With PBEsol, we obtain for ZnCoO2 (Cm) (-1% (001) biaxial strain) an atomic volume of 11 Å³/atom. With PBE, we obtain for InAl2YN4 (P2/m) an atomic volume of 11 Å³/atom. Calculations on Ru4Mn (R-3m) (at 4.5 GPa) with MACE-MPA-0 (machine-learned potential) yield an atomic volume of 13 Å³/atom. With PET-OMat-S (machine-learned potential), we obtain for Cr2As (P4/nmm) (+2% (001) biaxial strain) an atomic volume of 14 Å³/atom. In experiments on unstrained Cr2As (P4/nmm), the volume is 13.64 Å³/atom (diffraction).